First-principles data

In the lab, ReB2 (P63/mmc) shows a bulk modulus of 317 GPa (polycrystal, 300 K, resonant ultrasound spectroscopy).
Task: estimate the DFT (PBE) result for hexagonal rhenium diboride.
Answer: compression modulus 339 GPa